C8H16Au2N8Ni (C2/m): calculated and measured properties

Volume. Calculations give 10.15 Å³/atom with r2SCAN+rVV10. In the lab it is 10.92 Å³/atom (193 K, diffraction).